DFT results

compound & space group & functional & result & experimental value \\
\hline
rhombohedral NaYbS$_2$ & R-3m & BEEF-vdW & a-axis lattice constant 3.999 angstrom; c-axis length 19.843 angstrom & a = 3.895, c = 19.831 Å (rhombohedral alpha-NaFeO2 delafossite, hexagonal setting, X-ray diffraction) \\
β-Bi$_2$Mo$_2$O$_9$ & - & DFT-PBEsol & a-axis lattice constant 11.811 angstrom; lattice parameter b 10.797 angstrom; c-axis length 16.734 angstrom; ∠(a, c) 134.54 degrees & - \\
cubic Lu$_2$O$_3$ & Ia-3 & DFT-PBE & a-axis lattice constant 10.443 angstrom & a = 10.391 Å (X-ray powder diffraction) \\
AlB2-type YB$_2$ & P6/mmm & rev-vdW-DF2 & a-axis lattice constant 3.286 angstrom; c-axis length 3.850 angstrom & a = 3.3 Å (AlB2 type) \\
Ta4AlC3 & P63/mmc & AM05 & a-axis lattice constant 3.103 angstrom; c-axis length 24.088 angstrom & a = 3.087, c = 23.7 Å (β (413 MAX phase)) \\
orthorhombic LaNi$_{12}$B$_6$ & Cmc2$_1$ & r²SCAN+rVV10 & a-axis lattice constant 9.515 angstrom; lattice parameter b 7.332 angstrom; c-axis length 10.970 angstrom & a = 9.598, b = 7.414, c = 11.075 Å (diffraction, on the paper's own axes) \\
sylvanite AgAuTe$_4$ & - & vdW-DF2 & a-axis lattice constant 9.453 angstrom; lattice parameter b 4.849 angstrom; c-axis length 10.678 angstrom; ∠(a, c) 124.05 degrees & b = 4.478 Å (X-ray structure refinement, on the paper's own axes) \\
β-AgI & - & AM05 & a-axis lattice constant 4.599 angstrom; c-axis length 7.505 angstrom & a = 4.596, c = 7.5 Å (iodargyrite, zincite type, 298 K, X-ray diffraction) \\
siderite (FeCO3) & R-3c & rVV10 & a-axis lattice constant 4.725 angstrom; c-axis length 15.304 angstrom & a = 4.689, c = 15.373 Å (siderite, calcite type) \\
Heusler Co$_2$TiGa & - & optB86b-vdW & a-axis lattice constant 5.789 angstrom & a = 5.848 Å (L2_1) \\
hexagonal close-packed Ru & - & B3LYP & a-axis lattice constant 2.728 angstrom; c-axis length 4.282 angstrom & a = 2.704, c = 4.281 Å (hcp) \\
EuWO4 & I41/a & r²SCAN+D4 & a-axis lattice constant 5.361 angstrom; c-axis length 11.675 angstrom & a = 5.411, c = 11.936 Å (scheelite type) \\
tetragonal Cr$_5$B$_3$ & I4/mcm & revPBE & a-axis lattice constant 5.457 angstrom; c-axis length 9.992 angstrom & a = 5.46 Å (Cr5B3 type) \\
B1 GdAs & - & PBE0 & a-axis lattice constant 5.892 angstrom & a = 5.864 Å \\
blue bronze K$_3$Mo$_{10}$O$_{30}$ & - & optB86b-vdW & a-axis lattice constant 18.299 angstrom; lattice parameter b 7.561 angstrom; c-axis length 9.920 angstrom; ∠(a, c) 117.90 degrees & - \\
NaBrO3 & P213 & vdW-DF2 & a-axis lattice constant 6.795 angstrom & a = 6.733 Å (cubic) \\
tetragonal SrFe$_2$As$_2$ & I4/mmm & DFT-PBE & a-axis lattice constant 3.944 angstrom; c-axis length 12.179 angstrom & a = 3.928, c = 12.392 Å (tetragonal ThCr2Si2-type (122), powder X-ray diffraction) \\
melilite-type Sr$_2$CdGe$_2$OS$_6$ & - & revTPSS & a-axis lattice constant 9.687 angstrom; c-axis length 6.229 angstrom & a = 9.592 Å (tetragonal) \\
tetragonal HoPO$_4$ & I4$_1$/amd & revTPSS & a-axis lattice constant 6.894 angstrom; c-axis length 5.999 angstrom & a = 6.877, c = 6.018 Å (xenotime, single crystal, single-crystal X-ray diffraction) \\
tetragonal UB$_4$ & P4/mbm & r²SCAN+rVV10 & a-axis lattice constant 7.081 angstrom; c-axis length 4.002 angstrom & a = 7.075, c = 3.979 Å (UB4 type, X-ray diffraction) \\
alpha-WB & I41/amd & HSEsol & a-axis lattice constant 3.107 angstrom; c-axis length 16.794 angstrom & a = 3.115, c = 16.93 Å (α, MoB type) \\
tetragonal Rb$_2$Cu$_2$TiS$_4$ & P4$_2$/mcm & r²SCAN+D3 & a-axis lattice constant 5.546 angstrom; c-axis length 13.128 angstrom & a = 5.605, c = 13.154 Å (153 K, X-ray diffraction) \\
rhombohedral Ni$_3$TeO$_6$ & R3 & B3LYP & a-axis lattice constant 5.156 angstrom; c-axis length 13.946 angstrom & a = 5.106, c = 13.762 Å (295 K, X-ray powder diffraction) \\
rock-salt ThN & Fm-3m & HSE06+D3 & a-axis lattice constant 5.093 angstrom & a = 5.159 Å (fcc) \\
orthorhombic YTe$_3$ & Cmcm & BEEF-vdW & a-axis lattice constant 4.362 angstrom; lattice parameter b 26.407 angstrom; c-axis length 4.362 angstrom & - \\
zircon-type YAsO$_4$ & I4$_1$/amd & LAK & a-axis lattice constant 7.102 angstrom; c-axis length 6.347 angstrom & a = 7.039, c = 6.272 Å (chernovite, single crystal) \\
monoclinic RbAuI$_3$ & C2/m & LAK & a-axis lattice constant 13.156 angstrom; lattice parameter b 7.985 angstrom; c-axis length 9.337 angstrom; ∠(a, c) 116.22 degrees & a = 13.447, b = 7.873, c = 8.767 Å (single crystal, 200 K, single-crystal X-ray diffraction, on the paper's own axes) \\
γ-Ni$_{31}$Si$_{12}$ & - & PBE0 & a-axis lattice constant 6.568 angstrom; c-axis length 12.203 angstrom & a = 6.671, c = 12.288 Å (hexagonal, X-ray diffraction) \\
orthorhombic Fe$_3$Al$_2$Si$_4$ & Cmcm & rVV10 & a-axis lattice constant 3.663 angstrom; lattice parameter b 12.275 angstrom; c-axis length 10.123 angstrom & a = 3.669, b = 12.385, c = 10.147 Å (293 K, diffraction, on the paper's own axes) \\
scheelite-type LiLuF$_4$ & - & DFT-PBEsol & a-axis lattice constant 5.120 angstrom; c-axis length 10.479 angstrom & a = 5.132, c = 10.59 Å (scheelite type) \\
orthorhombic PrLuSe$_3$ & Cmcm & PBE+D3 & a-axis lattice constant 4.003 angstrom; lattice parameter b 12.947 angstrom; c-axis length 9.907 angstrom & a = 4.005, b = 12.996, c = 9.865 Å (single crystal, 193 K, single-crystal X-ray diffraction, on the paper's own axes) \\
triclinic TlInP$_2$Se$_6$ & P-1 & vdW-DF3-opt2 & a-axis lattice constant 6.483 angstrom; lattice parameter b 7.505 angstrom; c-axis length 12.194 angstrom; unit-cell parameter α 100.03 degrees; ∠(a, c) 93.77 degrees; interaxial angle gamma 114.40 degrees & - \\